Cu2Sc2Ge4O13 (P21/m): calculated and measured properties

Volume. Calculations give 12.52 Å³/atom with r2SCAN+U and 12.53 Å³/atom with r²SCAN. Experiment gives 12.42 Å³/atom (diffraction).